crystal & space group & case & theory & remark & result & measured \\
\hline
CO$_{2}$ & Pa$\bar{3}$ & - & SCAN0 & doubtful: it includes the strain energy of another functional's geometry & relative energy E$_{rel}$ (reference: P42/mnm structure) -10.10 meV per atom & - \\
MnB & I4$_{1}$/amd & - & r2SCAN+rVV10 & - & average volume per atom 8.3 Å^3/atom & MnB (Pnma): volume 8.59 Å³/atom (300 K, diffraction) \\
NaLiZnS$_{2}$ & P3m1 & -0.75% biaxial strain in the (0001) plane & BLYP+D3 & - & calculated band-gap energy 2.10 eV & unstrained NaLiZnS2 (alloy, P-3m1): band gap 3.41 eV (UV-Vis transmission) \\
BaAg$_{2}$AlSe$_{4}$ & I222 & - & PET-OMat-S (machine-learned potential) & - & average volume per atom 26.7 Å^3/atom & - \\
TaNbCo2 & P21/m & - & SCAN+rVV10 & - & D(E) averaged from about 0.2 eV below to about 0.2 eV above E$_{F}$ 0.495 states/eV per atom & - \\
Cd2WMoN4 & P-6m2 & - & r2SCAN+SOC & - & D(E) averaged from about 0.2 eV below to about 0.2 eV above E$_{F}$ 0.113 states/eV per atom & - \\
MgAg$_{2}$MnO$_{4}$ & P2/m & -0.75% biaxial strain in the (001) plane & HSE & - & maximum local spin moment 2.795 μ_B; E$_{strain}$ 1.119 meV per atom; avg. in-plane stress (+ = tension) -2.055 GPa & - \\
BeSe & P-3m1 & on the lattice of BeS & GLLB-SC & - & m$_{e}$* 0.49 m0 & - \\
AlB$_{4}$N$_{5}$ & I$\bar{4}$ & - & r²SCAN & - & ΔE$_{f}$ -1.24 eV atom⁻¹ & - \\
Au$_{2}$CdSiS$_{4}$ & I$\bar{4}$2m & - & GGA-PBEsol & without LO-TO splitting & ω$_{max}$(Γ) 472 cm^-1 & - \\
NaHg$_{2}$LaP$_{2}$ & P$\bar{3}$m1 & - & GGA-PBEsol & - & D(E) averaged from about 0.2 eV below to about 0.2 eV above E$_{F}$ 0.277 states/eV per atom & - \\
rutile MoO$_{2}$ & - & - & PBEsol+SOC & doubtful: the cells may differ in a second way, such as a distortion that only some of them made, so their differences needn't come from the stated change & net magnetic moment μ 0.64 μ_B/atom & - \\